Computed values

## Zr6FeTe2 (zirconium iron telluride) [P-62m], +3% uniaxial strain parallel to [1-100]
DFT-PBEsol results
unit-cell edge length a: 7.893 Å
length of lattice vector c: 3.532 Å
ρ: 7.634 g/cm³
⟨d_NN⟩: 2.780 Å
minimum first-shell distance around Te: 2.938 Å
maximum first-shell bond length around tellurium: 3.088 Å
experiment: unstrained Zr6FeTe2 (P-62m): a = 7.752, c = 3.626 Å (single crystal, single-crystal diffraction)

## KNaH4N2 [Pm], under 3 GPa
DFT (LDA) results
unit-cell edge length a: 4.054 Å
unit-cell edge length b: 3.368 Å
length of lattice vector c: 5.564 Å
ρ: 2.061 g/cm³
⟨d_NN⟩: 1.393 Å

## NbWO5 (niobium tungsten oxide) [I4mm]
DFT-PBE results
unit-cell edge length a: 5.282 Å
length of lattice vector c: 9.379 Å
ρ: 4.528 g/cm³
⟨d_NN⟩: 1.886 Å

## intermetallic CoNi3 [R-3m], +1.5% (0001) biaxial strain
DFT-PBEsol results
unit-cell edge length a: 2.482 Å
length of lattice vector c: 23.87 Å
ρ: 9.197 g/cm³
⟨d_NN⟩: 2.446 Å
minimum first-shell distance around Ni: 2.440 Å
maximum first-shell bond length around nickel: 2.482 Å

## HfTiGe2Si2 [F222], -3% uniaxial strain along [100]
DFT-PBEsol results
unit-cell edge length a: 4.834 Å
unit-cell edge length b: 8.550 Å
length of lattice vector c: 8.896 Å
ρ: 7.728 g/cm³
⟨d_NN⟩: 2.619 Å
minimum first-shell distance around Ge: 2.608 Å

## beryllium sulphate [I-4]
DFT-r2SCAN results
unit-cell edge length a: 4.493 Å
length of lattice vector c: 6.914 Å
ρ: 2.500 g/cm³
⟨d_NN⟩: 1.497 Å
experiment: a = 4.49, c = 6.9 Å (diffraction), density = 2.443 g/cm³ (tetragonal, 298 K)

## Ag2PbSnTe4 [I-4]
DFT-PBEsol results
unit-cell edge length a: 6.513 Å
length of lattice vector c: 13.42 Å
ρ: 6.136 g/cm³
⟨d_NN⟩: 2.803 Å
minimum first-shell distance around Te: 2.749 Å
maximum first-shell bond length around tellurium: 3.104 Å

## In2Al2As2SbP [Pm], -2% (100) biaxial strain
DFT-PBE results
unit-cell edge length a: 6.131 Å
unit-cell edge length b: 4.166 Å
length of lattice vector c: 8.340 Å
ρ: 4.570 g/cm³
⟨d_NN⟩: 2.509 Å
minimum first-shell distance around P: 2.400 Å